Simulation summary

- B3CsGeO7 (space group Pna21): MS2 ΔE_f -2.3 eV per atom
- CeRu2Si2 (space group I4/mmm): BLYP elastic constant C33 147 GPa, elastic constant C44 60.7 GPa, elastic constant C66 98.9 GPa [observed: C33 = 121.5 GPa (tetragonal ThCr2Si2-type, 300 K, elastic constants reported in earlier work)]
- half-Heusler BiLaPd: optB86b-vdW bulk modulus K 76 GPa
- O4WZn (space group P2/c), at the r²SCAN equilibrium geometry: RPA bulk modulus K 144 GPa [observed: bulk modulus = 145 GPa (wolframite)]
- CaGeO3 perovskite (space group Pnma): r²SCAN+rVV10 a-axis length 5.270 Å, b lattice parameter 7.431 Å, c 5.249 Å [observed: a = 5.261, b = 5.27, c = 7.447 Å (orthorhombic GdFeO3-type perovskite, single crystal, 300 K, Pbnm setting, single-crystal X-ray diffraction, on the paper's own axes)]
- ClNa: r²SCAN+rVV10 modulus of elasticity in shear (isotropic) 18.1 GPa, orientation-averaged Young's modulus 45.1 GPa, ν (polycrystalline) 0.245, elastic constant C11 65.6 GPa, elastic constant C12 11.4 GPa, elastic constant C13 11.4 GPa [observed: shear modulus = 15 GPa (300 K), Young's modulus = 40 GPa (polycrystal, hot forged), Poisson's ratio = 0.26 (rocksalt), C11 = 48.6 GPa (ClNa type, single crystal), C12 = 12.4 GPa (rock-salt, single crystal, 298 K)]
- Ba2O8V2Zn (space group P21/c): B3LYP a-axis length 8.143 Å, b lattice parameter 16.472 Å, c 6.189 Å, β angle 90.31 degrees
- Cu2Y (space group Imma): r²SCAN+D4 a-axis length 4.252 Å, b lattice parameter 6.810 Å, c 7.224 Å [observed: a = 4.308, b = 6.891, c = 7.303 Å (diffraction, on the paper's own axes)]
- HoVO4 (space group I41/amd): B3LYP modulus of elasticity in shear (isotropic) 55.1 GPa, orientation-averaged Young's modulus 146 GPa, ν (polycrystalline) 0.322, elastic constant C11 246 GPa, elastic constant C12 45.9 GPa, elastic constant C13 87.2 GPa [observed: C11 = 246.4 GPa]
- AsNaS2 (space group P21/c), at the r²SCAN equilibrium geometry: r²SCAN0 calculated E_gap 2.8 eV [observed: band gap = 2.23 eV]
- cubic double perovskite Ba2O6TaYb: PBE0 (remark: of the electrons alone, at long wavelengths) refractive index 2.02, birefringence Δn 0.000
- C16 NiZr2 (space group I4/mcm): RPBE spin moment of nickel 0.00 Bohr magnetons
- beta-MnS (space group F-43m): DFT (LDA) TO phonon wavenumber at the Brillouin zone centre 464 cm⁻¹
- Ba2InSbSe5 (space group Cmc21): DFT-PBE volume 31 Å^3/atom [observed: volume = 29.56 Å³/atom (153 K, diffraction)]
- ilmenite BiNaO3: HSEsol calculated E_gap 2.9 eV [observed: band gap = 2.6 eV]
- delta-AuSn: BEEF-vdW, with its ensemble's spread ΔE_f -0.1 eV per atom [observed: formation enthalpy = -30.5 kJ/mol (hexagonal, 298 K)]
- CrO6Sc3 (space group R-3): AM05 a-axis length 8.735 Å, c 10.162 Å [observed: a = 8.82, c = 10.22 Å]
- CdI2-type GeI2 (space group P-3m1): LAK a-axis length 4.370 Å, c 7.063 Å [observed: a = 4.251, c = 6.828 Å (X-ray powder diffraction)]
- beta-K3AlF6 (space group I4/m): rVV10 volume 15 Å^3/atom
- Ca3LiO6Os (space group R-3c): PBE0 ΔE_f -2.4 eV per atom
- Fe2O4Yb (space group R-3m): r²SCAN+D3 volume 12 Å^3/atom [observed: volume = 12.33 Å³/atom (diffraction)]
- FeGa3 (space group P42/mnm): optB86b-vdW a-axis length 6.226 Å, c 6.527 Å [observed: a = 6.267, c = 6.56 Å (tetragonal, powder XRD)]
- Ce3Ga3Ge2O10S3 (space group P-62c): BEEF-vdW a-axis length 10.267 Å, c 7.476 Å
- alpha-GeTe (space group R3m): DFT-r2SCAN volume 28 Å^3/atom [observed: GeTe (Fm-3m): volume = 27.16 Å³/atom (diffraction)]
- Heusler MnRh2Sn (space group Fm-3m): vdW-DF3-opt2 (remark: in its own antiferromagnetic order) magnetization M 0.0 Bohr magnetons per atom [observed: saturation moment per atom = 0.775 μB (Heusler, 5 K)]
- CaNO2Ta (space group Pmc21): revTPSS ΔE_f -2.4 eV per atom
- CuFeS2 (space group I-42d): r²SCAN0 a-axis length 5.318 Å, c 10.510 Å [observed: a = 5.28, c = 10.409 Å (tetragonal)]
- cubic BaSnO3 (space group Pm-3m), on the r2SCAN structure: r²SCAN with independent particles and HSE06's gap, at 589 nm refractive index 2.06, birefringence Δn 0.000 [observed: refractive index = 2.07]
- Zr2SnC MAX phase (space group P63/mmc): PBE+D3 ΔE_f -0.9 eV per atom
- Ce7Ni3 (space group P63mc): DFT-PBE elastic constant C33 82.7 GPa, elastic constant C44 16.8 GPa, elastic constant C66 16.0 GPa
- S11Ta2Tl4 (space group P-1): BLYP (remark: it relaxed far from the starting structure) a-axis length 8.624 Å, b lattice parameter 9.755 Å, c 14.020 Å, unit-cell parameter α 72.17 degrees, β angle 89.02 degrees, γ 83.74 degrees
- spinel Cr2S4Zn: r²SCANh (remark: without LO-TO splitting) ω_max(Γ) 393 cm⁻¹